DFT results

1. Rb2RuF6 (P-3m1), on the lattice of Cs2RuF6: LDA near-Fermi-level density of states (DOS, window half-width ≈ 0.2 eV) 0.889 states/eV per atom, spin polarisation of the electronic states near the Fermi level -100 %, maximum spin magnetic moment on a single atom 1.510 Bohr magnetons
2. tetragonal Al8 Cu1 Pt3 Ru4 (I4/mmm): PBEsol mean atomic volume 13.4 A^3/atom
3. hexagonal Te1 Zn1 (P6₄22), under biaxial strain of -3.6% in the (112̄0) plane: M05 calculated energy gap 1.85 eV [measured: unstrained Te1 Zn1 (F-43m): band gap = 2.39 eV (2 K)]
4. rhombohedral C2 Ge2 Si3 (R3m): N12 (remark: doubtful: it includes the strain energy of another functional's geometry) ΔE_f 0.40 eV atom⁻¹
5. monoclinic Fe2 O7 P2 (C2/m), uniaxially strained by -0.5% along [010]: HSE06 mean atomic volume 11.0 A^3/atom [measured: unstrained Fe2 O7 P2 (P21/c): volume = 10.37 Å³/atom (296 K, diffraction)]
6. tetragonal Al1 Au1 Cu2 (P4/mmm), lattice parameters set to PdCu₂Al values: MACE-MPA-0 (machine-learned potential) B_0 183 GPa
7. HgCoC4N4Se4 (I-4), +1.6% biaxial strain in the (001) plane: HISS direction-averaged hole mass m_h (harmonic mean) 2.498 m_e, maximum spin magnetic moment on a single atom 2.625 Bohr magnetons
8. tetragonal Ba2 O6 Ta1 Ti1 (P4/mmm): MACE-MPA-0 (machine-learned potential) ΔE_f -3.15 eV atom⁻¹
9. tetragonal As1 Ca1 Ru1 (P4/nmm): rVV10 mean atomic volume 20.5 A^3/atom
10. trigonal Ba3 Fe1 O9 Sn2 (P3̄m1): HSE06 calculated energy gap 0.00 eV
11. hexagonal C40 TiSi₂, under biaxial strain of -1% in the (101̄0) plane: HISS mean atomic volume 13.4 A^3/atom [measured: unstrained TiSi2 (Fddd): volume = 14.14 Å³/atom (diffraction)]
12. rhombohedral Mg1 Ni4 Sb2 (R3̄m): MACE-MPA-0 (machine-learned potential) (remark: doubtful: it relaxed to a cell whose proportions differ from the given one's by over 8%) lowest Γ-point phonon frequency excluding acoustic modes (imaginary reported as negative) -50.88 cm^-1
13. monoclinic Ca2 Pb1 Sr1 Te4 (P2/m): PBEsol transverse acoustic velocity v_T in polycrystalline form 2.037 km/s, θ_D from elastic constants 209.8 K
14. hexagonal S1 Ti2 (P6₃/mmc), lattice parameters set to Ti₂Se values: r2SCAN B_0 91 GPa
15. F1 I1 Pb1, isolated sheet: PBEsol E_vac − E_VBM 6.53 eV
16. tetragonal Br2 Cl4 Cs2 Te1 (I4/mmm): OFR2 direction-averaged hole mass m_h (harmonic mean) 1.445 m_e
17. triclinic C₄H₈N₃O₄P (P1), under 3 GPa: rVV10 (remark: doubtful) direction-averaged hole mass m_h (harmonic mean) 3.773 m_e
18. BaPuO3 (Pm-3m): HISS mean atomic volume 16.8 A^3/atom [measured: BaPuO3 (Pnma): volume = 16.84 Å³/atom (diffraction)]
19. orthorhombic C4 Ge2 Sn3 V3 (Pmm2): BEEF-vdW mean atomic volume 17.7 A^3/atom
20. ilmenite-type CaSnO₃, shear strain of +2.25% between the [0001] and [11̄00] directions: HSE06 calculated min. direct gap 5.095 eV, elastic strain energy 1.244 meV atom⁻¹, shearing stress 1.314 GPa
21. orthorhombic C1 Cr1 N2 V2 (Fmmm): HSE06 (remark: doubtful) mean atomic volume 8.8 A^3/atom
22. Co2Cu5Ni5 (C2/m): HSE06 near-Fermi-level density of states (DOS, window half-width ≈ 0.4 eV) 0.266 states/eV per atom, spin polarisation of the electronic states near the Fermi level -17.30 %, maximum spin magnetic moment on a single atom 2.224 Bohr magnetons
23. orthorhombic Co2 In1 Sr2 (Immm), (001)-layered antiferromagnetic order: HSE06 (remark: doubtful: the cell isn't fully relaxed) mean atomic volume 27.0 A^3/atom
24. La2Ru4GeSb3 (P-4m2): SevenNet-0 (machine-learned potential) mean atomic volume 21.3 A^3/atom